First-principles data

Q: What does r²SCAN give for I1 K1 Pt1 S6 (space group P312, #149)?
A: The calculated direct gap E_g,dir is 0.327 eV.

Task: estimate the GW (G₀W₀@PBE) result for InAlN2 (space group P3m1) (+0.75% uniaxial strain along [0001]).
Answer: calculated direct gap E_g,dir 1.625 eV
Experiment gives Al0.5In0.5N (alloy, wurtzite, P63mc) an optical gap of 2.56 eV (film, sputtered on sapphire, degenerate n-type 10^20-10^21 cm-3, Burstein-Moss shifted).

Task: estimate the mBJ result for Mg1 Na2 Sn1 (space group P6_3/mmc, #194) (+3% (0001) biaxial strain).
Answer: calculated direct gap E_g,dir 0.590 eV

Q: What does HSE06 give for TiSn2S6 (space group P-3m1)?
A: The calculated direct gap E_g,dir is 1.406 eV.

Q: What does HSE06 give for CdSiN2 (space group R3m)?
A: The calculated direct gap E_g,dir is 0.563 eV.

Task: estimate the LDA result for MgCdF4 (space group Cmmm) (+3% biaxial strain in the (010) plane, other dimensions held).
Answer: calculated direct gap E_g,dir 4.087 eV

Task: estimate the HSE03 result for Ba1 Ge1 Mo1 O6 (space group P312, #149).
Answer: calculated direct gap E_g,dir 2.702 eV

Task: estimate the HSE06@PBE result for 8H-SiC (space group P6_3mc, #186) (-1.5% (0001) biaxial strain).
Answer: calculated direct gap E_g,dir 3.888 eV
In experiments on unstrained SiC (cubic, F-43m), the smallest direct gap is 6.0 eV (300 K).

Task: estimate the B3LYP result for ordered Ge0.25Si0.75O2 (space group C2, #5).
Answer: calculated direct gap E_g,dir 6.940 eV

Task: estimate the LDA result for an ultrathin sheet of ordered In0.5Ga0.5Se.
Answer: calculated direct gap E_g,dir 1.710 eV

Task: estimate the WC result for Bi1 Co1 Ti1 (space group F-43m, #216).
Answer: calculated direct gap E_g,dir 1.640 eV

Q: What does mBJ give for NaAgH2O2 (space group P21212)?
A: The calculated direct gap E_g,dir is 3.068 eV.

Q: What does PBE0@PBE give for In2GaAlO6 (space group Cm)?
A: The calculated direct gap E_g,dir is 3.897 eV.

Q: What does PBEsol give for Al2 Lu1 O6 Sc1 (space group P-6m2, #187)?
A: The calculated direct gap E_g,dir is 2.577 eV.

Task: estimate the PBE0 result for hexagonal YPO4 (space group P6222).
Answer: calculated direct gap E_g,dir 8.075 eV
In the lab, YPO4 (I41/amd) shows an optical gap of 8.55 eV (powder, 7 K, exciton peak in VUV luminescence excitation spectrum).

Q: What does PBEsol give for Hf1 O6 Sn1 Zn2 (space group R3, #146) (+1.6% (10-10) biaxial strain)?
A: The calculated direct gap E_g,dir is 2.300 eV.